According to r2SCAN, the (11-20) surface of RbTlS (P3m1) (4.3 Å film) has an ionization energy of 3.74 eV.
According to r2SCAN+rVV10, a sheet of InSbSe (Pm) (4 layers) (remark: doubtful) has an ionization energy of 3.90 eV.
According to LDA, ordered Ga0.6Al0.4As (100) (I-4m2) (6.0 Å thick film) has an ionization energy of 5.22 eV.
At the HSE06 level, the (10-10) surface of Li3CeSb2 (P-3m1) (15.7 Å film) shows an ionization energy of 4.09 eV.
At the PBEsol+D3(BJ) level, Cs2MgSnTe4 (100) (I-42m) (9.0 Å thick film) shows an ionization energy of 5.33 eV.
At the LDA level, Mg2Cd2S3Se (010) (Cm) (8.2 Å thick film) shows an ionization energy of 6.21 eV.
At the r2SCAN level, a (10-10) film of Rb2NaRhBr6 (about 13 Å thick (on the ordered crystal's own axes), with Tl for the outermost Rb) shows an ionization energy of 6.17 eV.
According to r2SCAN+rVV10, Ge3SSeTe (010) (Cm) (5.9 Å thick film) has an ionization energy of 4.87 eV.
Measurements on the (101) surface of TiO2 (I41/amd) find an ionisation energy of 8.07 eV ((101) face, photoelectron spectroscopy). According to PBEsol, anatase TiO2 (101) (I4_1/amd) (3.5 Å thick film) has an ionization energy of 7.82 eV.
At the r2SCAN+D3(BJ)-ATM level, BaIn2Te4 (100) (I422) (4.2 Å thick film) shows an ionization energy of 5.64 eV.
At the SOGGA level, a (11-20) film of Rb2K2BeAs2 (thickness t ≈ 8 Å (ordered-cell indices)) shows an ionization energy of 2.66 eV.
According to HSE06, Pb3Sn2Se2Te3 (100) (C2/m) (6.4 Å thick film) has an ionization energy of 4.66 eV.
At the BLYP level, a lead-for-tin substitution (PbSn) in a sheet of Sn2HfF8 (1/8 substitution) (remark: doubtful) shows an ionization energy of 6.13 eV.
According to r2SCAN, Ca2WO5 (001) (C2) (5.4 Å thick film) has an ionization energy of 5.35 eV.
According to optB86b-vdW, a sheet of Sb2Te5 (C2/m) (thickness of 3 layers) has an ionization energy of 5.06 eV.
At the PBEsol level, InAl2NP2 (100) (Imm2) (5.6 Å thick film) shows an ionization energy of 5.47 eV.
At the HSE06 level, Ge substituting for Pb in a sheet of PbFAt (1 in 8) (remark: doubtful) shows an ionization energy of 6.36 eV.
At the PBEsol level, Sr2PtNiO6 (11-20) (R-3) (5.6 Å thick film) shows an ionization energy of 4.94 eV.
At the HSE12s level, Li3BrI2 (010) (Imm2) (13.1 Å thick film) shows an ionization energy of 7.46 eV.
At the r2SCAN level, the (100) surface of RbCaCl3 (I4/mcm) (7.4 Å film) shows an ionization energy of 7.35 eV.
At the PBEsol level, Pb4CdS5 (110) (I4) (6.5 Å thick film) shows an ionization energy of 4.61 eV.
At the TASK level, the (11-20) surface of Ca3SeC3 (P-6m2) (4.0 Å film) shows an ionization energy of 2.76 eV.
According to LDA, the (110) surface of SrScAgSSe2 (Cmcm) (11.5 Å film) has an ionization energy of 5.14 eV.
At the optB86b-vdW level, the (001) surface of YS2 (P21/c) (7.7 Å film) shows an ionization energy of 6.36 eV.